DFT results

## Al6P3AsSb2 (space group P3m1), +0.5% uniaxial strain along [0001]
DFT-HSE06 results
calculated E_g: 0.81 eV

## ordered LiSn0.5Ge0.5As (space group P1, No. 1)
DFT-HSE06 results
calculated E_g: 0.00 eV

## Hf2 Mo1 Tl1 (space group Cmmm, No. 65)
DFT-r2SCAN results
cell volume per atom: 20.2 A^3/atom

## Co1 Ni2 P6 Si3 (space group C2, No. 5)
vdW-DF2 results
formation enthalpy: -0.26 eV/atom

## zinc-blende BeSe (space group F-43m), +1.6% biaxial strain in the (110) plane
DFT-PBEsol results
E(ε) − E(0): 4.282 meV atom⁻¹
average in-plane stress (tensile positive): 2.762 GPa

## Ag1 Al1 B4 (space group Immm, No. 71)
SevenNet-l3i5 (machine-learned potential) results
formation enthalpy: 0.34 eV/atom

## Hg1 K1 Te1 Tl1 (space group F-43m, No. 216)
PET-OMat-S (machine-learned potential) results
arithmetic mean of the Voigt and Reuss shear moduli: 4.35 GPa
VRH Young's modulus: 12.01 GPa
C11: 25.60 GPa
C12: 12.67 GPa
C44: 3.32 GPa
polycrystalline Poisson's ratio ν (Hill average): 0.382

## In1 Ti1 (space group P4/mmm, No. 123)
DFT-HSE06 results
D(E) averaged from about 0.2 eV below to about 0.2 eV above E_F: 0.509 states/eV per atom
average Fermi velocity: 5.428 10⁵ m/s

## ordered Ga0.6Al0.4P0.8Sb0.2 (space group R3m, No. 160)
DFT-PBEsol results
formation enthalpy: -0.37 eV/atom

## Ca2Cd2SiGe (space group Imma)
HISS+SOC results
excess enthalpy over a mechanical mixture of P4/nmm CaCdGe and P4/nmm CaCdSi: 0.247 meV atom⁻¹

## Si4GeSn3 (space group Pmm2), +1.6% biaxial strain in the (010) plane
DFT-HSE06 results
cell volume per atom: 26.1 A^3/atom

## ordered MgS0.5Se0.5 (space group I-42d, No. 122)
DFT (LDA) results
calculated E_g: 2.72 eV

## cinnabar (mercury sulfide)
DFT (LDA) results
cell volume per atom: 21.8 A^3/atom
experimental value: volume 23.55 Å³/atom (diffraction)

## Ag4 Ge1 Pd4 (space group I4/mmm, No. 139)
DFT-r2SCAN results
remark: without LO-TO splitting
maximum zone-center phonon frequency (no LO-TO splitting): 188 1/cm

## ordered Hf0.75Zr0.25GeSb (space group I4mm, No. 107), at a pressure of 1 GPa
DFT-r2SCAN results
remark: without LO-TO splitting
maximum zone-center phonon frequency (no LO-TO splitting): 219 1/cm

## Au1 Ga6 La1 (space group P4/mmm, No. 123), (100) plane strained biaxially by -2%
DFT-HSE06 results
D(E) averaged from about 0.2 eV below to about 0.2 eV above E_F: 0.187 states/eV per atom
average in-plane stress (tensile positive): -3.107 GPa